We ran r²SCAN on orthorhombic DyAlO<sub>3</sub> (space group Imma) and found that its theoretical density is 7.83 g/cm³. In experiments on DyAlO3 (perovskite, Pnma), the density is 7.702 g/cm³ (from unit-cell volume). When trigonal ZrPd<sub>2</sub>P<sub>2</sub> (space group P-3m1) is calculated with r²SCAN, the volume is 16.6 A^3/atom. We ran PBE with harmonic solubility and trapping on H in Pd containing 1000 ppm of vacancies at 25 °C and found that its log10 of the apparent Sieverts constant in mol m⁻³ Pa^(−1/2) is 3.21. We ran VASP (HSE06 on PBE+U geometries) on Li–O in 400 nm of Ga18In18N36, doped to 1e17 cm⁻³ and found that its level position in the gap, E<sub>t</sub> − E<sub>VBM</sub> is 0.7201 eV, its log10 of the SRH recombination lifetime is -9.52 s and its open-circuit photovoltage is 1.11 V. We ran r²SCAN on a H interstitial (H<sub>i</sub>) in hexagonal PrHoAl<sub>4</sub> (space group P6/mmm) (remark: 4f moments left out) and found that its binding energy of a single interstitial H atom is 0.32 eV, its ΔV on adding one H atom is 1.2 Å^3 and its H-induced change in net cell magnetic moment (one atom added) is 0.00 Bohr magnetons. When the 4H polytype of SiC containing 10^16.4 Ga dopant atoms/cm³ after 2200 °C growth in a 10^−1 bar hydrogen ambient with anion share 1 followed by annealing at 1200 °C is calculated with our DFT code (r2SCAN) (remark: hydrogen from H2 or its compound with the anion, whichever gives it the lower chemical potential), the log10 of the hole concentration in cm⁻³ is 16.17, the acceptor energy level is 0.183 eV and the log10 of the compensating charge concentration in cm⁻³ is 13.71. When Ge, doped with 10^20.1 cm⁻³ Ga, grown at 650 °C is calculated with HSE (25% exact exchange in Si, 33% in Ge) defect energies with mass action (remark: an upper limit), the log10 of the compensating charge concentration in cm⁻³ is 12. We ran r²SCAN on orthorhombic BaAgSF (space group Cmme) and found that its total magnetic moment per atom is 0.00 μB per atom. When Ta6Bi (space group P4/nmm) is calculated with r2SCAN+rVV10, the total magnetic moment per atom is 0.00 μB per atom. When orthorhombic SrMgH<sub>4</sub> (space group Cmc2<sub>1</sub>) is calculated with r²SCAN, the total magnetic moment per atom is 0.00 μB per atom. We ran VASP (PBEsol with hybrid band edges) on ZnTe (Li doping 10^20.7/cm³, Al doping 10^20.7/cm³, growth temp. 1000°C, anion share 0.4) and found that its log10 of the hole concentration in cm⁻³ is 17.20, its log10 of the solid solubility limit in atoms/cm³ is 21.20 and its solute supersaturation Δμ is -0.143 eV. We ran r²SCAN on rhombohedral CuScO<sub>2</sub> and found that its volume is 12.7 A^3/atom. Experimentally, it has a volume of 12.75 Å³/atom (diffraction). We ran r2SCAN+rVV10 on tetragonal LiTbCl<sub>4</sub> (space group I4<sub>1</sub>/a) and found that its volume is 22.2 A^3/atom. When monoclinic LiAl<sub>3</sub>B<sub>2</sub>O<sub>8</sub> (space group P2<sub>1</sub>/c) is calculated with r²SCAN, the theoretical band gap E<sub>g</sub> is 7.41 eV. We ran PBE on cubic BaCu<sub>2</sub>(110) (space group Fd-3m) and found that its specific surface energy is 0.14 J/m^2. We ran r2SCAN+rVV10 on orthorhombic BaAuP(100) (space group Cmcm) and found that its specific surface energy is 0.58 J/m^2. We ran r2SCAN+rVV10 on the (11-20) surface of ThAuAl (space group P-62m) and found that its specific surface energy is 1.52 J/m^2. When CsInI2 (space group R-3m) is calculated with HSE06, the theoretical E<sub>g</sub> (direct) is 3.33 eV. We ran HSE06 on UO2(SeO3) (space group P21/m) and found that its theoretical E<sub>g</sub> (direct) is 4.19 eV. When rhombohedral NaReN<sub>2</sub> (space group R3m) is calculated with r²SCAN, the K<sub>0</sub> is 197 GPa. We ran r²SCAN on corundum-type Mg<sub>4</sub>Ta<sub>2</sub>O<sub>9</sub> and found that its self-trapping energy of the electron polaron is 0.66 eV, its separation between the self-trapped electron level and the bottom of the conduction band is 1.94 eV and its Ta-centered electron polaron level depth is 1.94 eV. When monoclinic NaAlF<sub>4</sub> (space group C2/m) is calculated with r²SCAN, the theoretical density is 2.53 g/cm³, the energy relative to the most stable decomposition products is 35 meV/atom and the cohesive energy is 4.94 eV/atom. When orthorhombic HfSiTe (space group Cmcm) is calculated with PBE, the volume is 25.2 A^3/atom. Experimentally, HfSiTe (P4/nmm) has a volume of 21.84 Å³/atom (diffraction). When UFe₂Si₂ (uranium iron silicide) (space group I4/mmm) is calculated with r²SCAN, the theoretical density is 8.63 g/cm³, the energy relative to the most stable decomposition products is -49 meV/atom, the cohesive energy is 5.25 eV/atom and the Fermi-level density of states is 0.48 per eV per atom. We ran HSE06 on BaSm2PdO5 (space group P4/mbm) (remark: 4f levels left out) and found that its theoretical E<sub>g</sub> (direct) is 4.13 eV. When Mg incorporated into GaN is calculated with VASP (PBE+U), the hole capture barrier is 0.00304 eV and the log10 of the capture coefficient for holes is -4.39 cm³/s. We ran HSE06 on tetragonal CeSF (space group P4/nmm) and found that its E<sub>g</sub>^HSE06 is 2.02 eV. When it is measured, the band gap is 2.08 eV (optical absorption edge). When monoclinic K<sub>2</sub>SrHgF<sub>6</sub> (space group P2<sub>1</sub>/c) is calculated with r²SCAN, the volume is 18.0 A^3/atom. We ran our DFT code (r2SCAN) on SnS doped to 10^19.85 cm⁻³ with sodium and grown at 470 °C with the anion chemical potential a fraction 0.5 of the way from the anion-poor to the anion-rich limit (remark: in holes, at the solubility limit) and found that its log10 of the doping limit per cubic centimeter is 20.41. We ran PBEsol on diamond (111) with mixed Cl/F/H termination (1/3 ML each) under +1.1% strain and found that its surface grafting energy is 0.835 eV per site. We ran r²SCAN on tetragonal YHfSi (space group I4/mmm) and found that its theoretical density is 7.31 g/cm³, its energy relative to the most stable decomposition products is 90 meV/atom, its cohesive energy is 5.70 eV/atom and its Fermi-level density of states is 0.81 per eV per atom. We ran r²SCAN on the (001) surface of DyAcSi (space group Pnma) and found that its specific surface energy is 0.92 J/m^2.